DFT results

Crystal	Space group	System	Functional	Remark	Result	experiment
triclinic Pb3CdSeSTe2	#1	-	PET-OMAD-S (machine-learned potential)	-	S-wave velocity of the polycrystalline material 1.582 km/s; Debye temperature from elastic constants 172.6 K	-
orthorhombic rhenium aluminum boride Re2AlB2	#65	V_B⁰ defect, 25-atom cell, μ_i = μ_i(pure element)	PBEsol	-	E_form -0.77 eV	-
monoclinic ordered NbPSe0.25S0.75	#5	-	PBEsol	-	formation energy referenced to the Immm phases of NbPSe and NbPS 7.732 meV/atom	-
monoclinic WMo2S3Se3	#8	nanosheet, layer count 2	r2SCAN+rVV10	doubtful	IP 4.58 eV	-
cubic potassium manganese chloride K6MnCl8	#225	-	r2SCAN	-	average volume per atom 31.8 Å3/atom	-
tetragonal ordered Ga0.75In0.125Al0.125N	#111	V_N⁰ defect (next to 3 Ga and 1 In), 32-atom supercell	PBEsol	-	average outward displacement of the defect's nearest neighbors -0.048 angstrom; greatest distance moved by any host atom 0.380 angstrom	-
Zr2Ti3N5	C2/m	neutral Ti-on-Zr antisite, 30-atom cell, from the pure elements	r2SCAN	-	E_form 0.00 eV	-
rhombohedral W-Co-Ir compound W2CoIr3	#166	-	PET-OMat-S (machine-learned potential)	not the ground state	ΔE_f 0.11 eV atom⁻¹	-
cobalt boride CoB	-	(100)-oriented film, ~8 Å thick, outermost Co replaced by Ni	LDA	-	electron work function 4.89 eV	-
cubic Mo-Ir-Au compound Mo6IrAu	#200	Pt_Au defect, 1 out of 4	r2SCAN+D3(BJ)-ATM	-	substitution energy -1.18 eV	-
(001)-oriented B20 RuSi surface	-	4.7 Å thick film	PBE	-	electron work function 4.57 eV	-
FeB-type TiSi	#62	-	PET-OMat-S (machine-learned potential)	-	average volume per atom 14.9 Å3/atom	-
tetragonal Pt-Cu-Al compound PtCuAl4	#97	Al_Pt⁰ defect, 24-atom cell, μ_i = μ_i(pure element)	PBE	-	E_form 2.34 eV	-
tetragonal rutile SnO2	-	-	PBEsol	-	average volume per atom 12.2 Å3/atom	volume = 11.92 Å³/atom (diffraction)
zincblende Sn0.5Si0.5	-	-	SCAN	-	shear modulus (VRH average) 42.09 GPa; polycrystalline Young's modulus (Hill) 103.7 GPa; ν_VRH 0.232; aggregate compressional wave velocity V_P 5.192 km/s; S-wave velocity of the polycrystalline material 3.068 km/s; Debye temperature from elastic constants 336.3 K	-
cubic ordered Al0.75Ga0.25P	#215	-	PBE	-	calculated electronic band gap 1.67 eV	-